First-principles data

Within r2SCAN+rVV10, a freestanding sheet of ordered HfNCl$_{0.75}$Br$_{0.25}$ is found to have a computed electronic band gap of 2.56 eV.
ordered ZnS$_{0.5}$Se$_{0.5}$ (P3m1, #156) (+2% biaxial strain parallel to (11$\bar{2}$0)) was studied in HSE06@PBE, where its computed electronic band gap equals 2.21 eV.
Within PBE, Mg2GeSnN4 (Pc) is found to have a computed electronic band gap of 1.72 eV.
Within HSEsol, Pb2SnHfS6 (Amm2) (remark: doubtful: the step to a band edge, which was taken from another method's bands, may not hold here) is found to have a computed electronic band gap of 0.00 eV.
NiAu (P4/mmm) (no spin) was studied in PBE, where its computed electronic band gap equals 0.00 eV.
Within HSE06@PBE, GaIn$_2$P$_3$ (I$\bar{4}$m2, #119) (-3% biaxial strain parallel to (110)) is found to have a computed electronic band gap of 1.62 eV.
Within HSE06, AuBiBr4 (Cmmm) is found to have a computed electronic band gap of 1.37 eV.
Within PBEsol, ordered Al$_{0.75}$In$_{0.25}$N (Pm$\bar{3}$m, #221) (-3% strain along [110], no Poisson relaxation) is found to have a computed electronic band gap of 2.13 eV.
When V3Ge (A15, Pm-3n) is measured, the band gap is 0 eV (a metal, no gap). Within rSCAN, V3Ge (P63/mmc) is found to have a computed electronic band gap of 0.00 eV.
As measured, unstrained CdSe (zincblende, F-43m) has a band gap of 1.67 eV. Within r2SCAN, zinc-blende CdSe (F-43m) (+1.5% shear strain between [001] and [110]) is found to have a computed electronic band gap of 0.99 eV.
AlBGaN$_3$ (P3m1, #156) was studied in GW (G0W0@PBE), where its computed electronic band gap equals 4.12 eV.
As measured, unstrained BaZr0.5Ti0.5O3 (alloy, Pm-3m) has a band gap of 3.3 eV (diffuse reflectance). Within AM05, ordered BaZr$_{0.5}$Ti$_{0.5}$O$_3$ (P4/mmm, #123) (uniaxial strain ε = +1.5% along [110]) is found to have a computed electronic band gap of 1.78 eV.